Calculated properties

formula & symmetry & case & functional & remark & result & experiment \\
\hline
titanium monoboride & Pnma, orthorhombic & biaxial ε∥ = +0.5%, (001) plane & LDA & - & unit cell dimension a 6.041 angstrom; unit cell dimension b 3.023 angstrom; c 4.483 angstrom; density 4.760 g/cm³; mean NN distance 2.058 angstrom; minimum first-shell coordination distance d_min of B 1.793 angstrom & TiB (Pnma): a = 6.14, b = 3.06, c = 4.57 Å (polycrystal, Debye-Scherrer X-ray powder diffraction, on the paper's own axes); unstrained TiB (Pnma): density 4.5 g/cm³ \\
InGa2Al3N6 & P31m, trigonal & - & PBE & - & cell volume per atom 11.9 Å3/atom & - \\
Mg3CdZn2Se6 & P3m1, trigonal & - & PBEsol & - & formation energy -0.89 eV/atom & - \\
SnGeSi2O8 & Cmmm, orthorhombic & biaxial ε∥ = -1.6%, (001) plane & PBE & - & directionally averaged hole effective mass (harmonic mean) 1.348 m_0; strain energy per atom 6.458 meV atom⁻¹; average in-plane normal stress (+ tensile, − compressive) -6.717 GPa & - \\
Ga6AlP2As5 & Cm, monoclinic & -0.5% uniaxial strain parallel to [100] & GFN1-xTB (tight binding) & - & cell volume per atom 23.2 Å3/atom & - \\
CdSe & Fm-3m & +1.2% uniaxial strain along [111] & PBE & doubtful & average DOS within approximately ±0.2 eV of the Fermi level 0.182 states/eV per atom & - \\
Fe2CoPd2 & I4mm, tetragonal & - & EAM (force field) & without LO-TO splitting & top zone-centre optical mode 279 cm⁻¹ & - \\
FeCoPtNi & Pmmm, orthorhombic & - & PW91 & - & average DOS within approximately ±0.2 eV of the Fermi level 0.682 states/eV per atom; average electron speed at the Fermi level 3.667 10⁵ m/s; near-EF spin polarization -51.17 %; maximum atom-resolved spin moment 2.874 μB & - \\